Compound  Symmetry  Case  Method  Remark  Mean atomic volume [Å^3/atom]  observed
TiPtSi  F-43m  +3% biaxial strain in the (110) plane  PET-MAD-S 1.6 (machine-learned potential)  -  17.3  -
Na3InP2  Ibam  -  PBEsol  -  24.4  Na3InP2 (P21/c): volume = 22.15 Å³/atom (diffraction)
body-centered cubic Ba  -  +1.5% biaxial strain in the (001) plane  PBEsol  -  58.8  unstrained Ba (Im-3m): volume = 63.44 Å³/atom (300 K, diffraction)
HfNbC2  P-6m2  -  HISS  -  13.7  -
breithauptite (NiSb)  P63/mmc  -  MS2  -  16.6  volume = 17.22 Å³/atom (diffraction)
Ca2EuLa3Zn3In3  Imm2  -  PBEsol  -  27.0  -
InGaS2  Pmn21  -1.6% uniaxial strain along [010]  PET-OMat-S (machine-learned potential)  doubtful: it relaxed to a cell whose proportions differ from the given one's by over 8%  25.6  -
LiGeP  R3m  -  BEEF-vdW  -  23.6  -
BeZnSe2  P3m1  -  WC  -  19.6  -
KGaGe  P63/mmc  -  HSE06  -  28.5  -
CsNaPH  P3m1  at 2 GPa  r2SCAN  -  24.9  -
Ca2SiGeO6  Fm-3m  -  MACE-MPA-0 (machine-learned potential)  -  10.0  -